| Compound | Space group | Case | Functional | Remark | Highest Γ-point phonon frequency [cm-1] | experiment |
|---|---|---|---|---|---|---|
| tetragonal BaTiO3 | - | using the PbTiO3 cell parameters | PBEsol | without LO-TO splitting | 568 | unstrained BaTiO3 (P4mm): highest zone-centre phonon = 515 cm⁻¹ (single crystal, Raman) |
| RbLi2Sb | Fm-3m, No. 225 | - | PBEsol | without LO-TO splitting | 248 | - |
| OsAl2 | I4/mmm, No. 139 | -1.6% isotropic strain within the (001) plane | PBEsol | without LO-TO splitting | 468 | - |
| ThNi2 | P6/mmm, No. 191 | - | MACE-MPA-0 (machine-learned potential) | without LO-TO splitting | 195 | - |
| MgYAuPb | F-43m | - | PET-OMat-S (machine-learned potential) | without LO-TO splitting | 171 | - |
| CaSrSn2O6 | P4/mmm, No. 123 | - | PBEsol | without LO-TO splitting | 787 | - |
| InTe | P63/mmc, No. 194 | - | r²SCAN+D3(BJ) | without LO-TO splitting | 207 | - |
| InAlO3 | R32 | - | MACE-MPA-0+D3(BJ) (machine-learned potential) | without LO-TO splitting | 672 | - |
| SnSi2Ge3 | I-4m2 | - | SevenNet-l3i5 (machine-learned potential) | without LO-TO splitting | 337 | - |
| TaNbO5 | Pm | +1.2% biaxial strain in the (001) plane | PET-OMAD-S (machine-learned potential) | without LO-TO splitting | 795 | - |
| ordered Sn0.75Ge0.25O2 | Cmmm, No. 65 | - | rigid-ion Morse (force field) | without LO-TO splitting | 890 | - |
| LiNbCl3 | P63/mmc, No. 194 | - | SevenNet-l3i5 (machine-learned potential) | without LO-TO splitting | 375 | - |
| Ga2PAs | P-4m2 | +1% biaxial strain in the (100) plane | PBEsol | without LO-TO splitting | 352 | - |
| rock-salt YbSe | - | +1% isotropic strain within the (001) plane | PBEsol | without LO-TO splitting | 141 | - |
| In5ScN6 | Cm, No. 8 | - | PET-OMAD-S (machine-learned potential) | without LO-TO splitting | 596 | - |
| CsKCl2 | Cmcm | - | PBEsol | without LO-TO splitting | 191 | - |
| InBN2 | R3m, No. 160 | - | PBEsol | without LO-TO splitting | 1152 | - |
| WTaSi2 | P-6m2, No. 187 | - | PBEsol | without LO-TO splitting | 424 | - |
| Ga2SeTe2 | R-3m | - | vdW-DF-cx | without LO-TO splitting | 179 | - |
| Sb | I41/amd, No. 141 | - | PET-OMat-S (machine-learned potential) | without LO-TO splitting | 77 | Sb (R-3m): highest zone-centre phonon = 150.8 cm⁻¹ (single crystal, 290 K, femtosecond pump-probe reflectivity) |
| PbSiP2 | P3m1, No. 156 | - | LDA | without LO-TO splitting | 521 | - |
| GeS | - | ultrathin sheet | PBE | doubtful: it relaxed to a cell whose proportions differ from the given one's by over 8%; without LO-TO splitting | 336 | - |
| cuprite Cu2O | - | uniaxially strained by +4.5% along [110] | PBEsol | without LO-TO splitting | 671 | unstrained Cu2O (Pn-3m): highest zone-centre phonon = 637 cm⁻¹ (Γ4- (Γ15-) mode) |
| Mg4TiSiO8 | P3m1, No. 156 | - | rigid-ion Morse (force field) | without LO-TO splitting | 880 | - |